{"compound": "Nb₃Ti₂", "space_group": "I4/mmm, #139", "method": "PBE", "formation energy [eV/atom]": 0.06}
{"compound": "B₂Co₃Y", "space_group": "P6/mmm, #191", "method": "PBE", "density [g/cm^3]": 7.30, "ΔE vs. competing phases [meV atom⁻¹]": -13, "atomisation energy per atom [eV/atom]": 5.78, "density of states at the Fermi level [per eV per atom]": 0.52}
{"compound": "CuGaS₂", "space_group": "P4̄2c, #112", "method": "r²SCAN", "density [g/cm^3]": 4.41, "atomisation energy per atom [eV/atom]": 3.87, "measured": "CuGaS2 (I-42d): density 4.369 g/cm³ (single crystal)"}
{"compound": "Na₂PtS₃", "space_group": "C2/m, #12", "method": "HSE06", "magnetic moment per atom [Bohr magnetons per atom]": 0.00}
{"compound": "ilmenite-type MnNiO₃", "system": "start: r²SCAN", "method": "DFT (r²SCAN)", "r²SCAN bandgap before the G₀W₀ correction [eV]": 1.73}
{"compound": "LuO₆SbSr₂", "space_group": "R3̄, #148", "method": "r²SCAN", "high-frequency dielectric constant ε_∞ (r2SCAN)": 3.76}
{"compound": "aphthitalite (K₃NaO₈S₂)", "method": "HSE06", "calculated E_g (direct) [eV]": 7.38, "density [g/cm^3]": 2.64, "ΔE vs. competing phases [meV atom⁻¹]": -2, "measured": "density 2.7 g/cm³ (glaserite (aphthitalite))"}
{"compound": "URh2Be2", "space_group": "P4/nmm", "method": "r²SCAN", "V/N [Å³/atom]": 14.7}
{"compound": "Se₃TaTl", "space_group": "Pnma, #62", "method": "r²SCAN+rVV10", "energy required to release solid Se [eV/atom]": 0.42, "relative mass loss Δm/m_0 for the first Se removal step [%]": 4.2}
{"compound": "NiScSi₂", "space_group": "Pnma, #62", "method": "r²SCAN", "V/N [Å³/atom]": 14.3}
{"compound": "BiNiO₃", "space_group": "R3, #146", "method": "r²SCAN", "maximum local moment m_max [Bohr magnetons]": 1.40, "volume magnetization μ_0M [T]": 0.00, "energy by which FM order is favored over the best competing order [meV per magnetic atom]": -10, "measured": "BiNiO3 (P-1): ordered moment 1.76 μB (for Ni, 5 K, neutron powder diffraction)"}
{"compound": "Mg8PdPb4", "space_group": "Pm-3m", "method": "r²SCAN", "density [g/cm^3]": 5.87, "ΔE vs. competing phases [meV atom⁻¹]": 53, "atomisation energy per atom [eV/atom]": 2.43, "density of states at the Fermi level [per eV per atom]": 0.26}
{"compound": "Fe₂Si₂Y", "space_group": "I4/mmm, #139", "method": "r²SCAN", "maximum local moment m_max [Bohr magnetons]": 2.60, "volume magnetization μ_0M [T]": 0.75, "unsigned degree of spin polarisation at E_F [%]": 13, "energy by which FM order is favored over the best competing order [meV per magnetic atom]": 37}
{"compound": "PTe₂Ti₂", "space_group": "R3̄m, #166", "method": "r²SCAN+D3", "formation energy [eV/atom]": -1.04}
{"compound": "Ge₂Li₁₅Mg₂", "space_group": "R3̄m, #166", "method": "PBE", "magnetic moment per atom [Bohr magnetons per atom]": 0.00}
{"compound": "CoCO3", "space_group": "R-3c", "method": "PBE", "V/N [Å³/atom]": 9.6, "measured": "volume 9.39 Å³/atom (diffraction)"}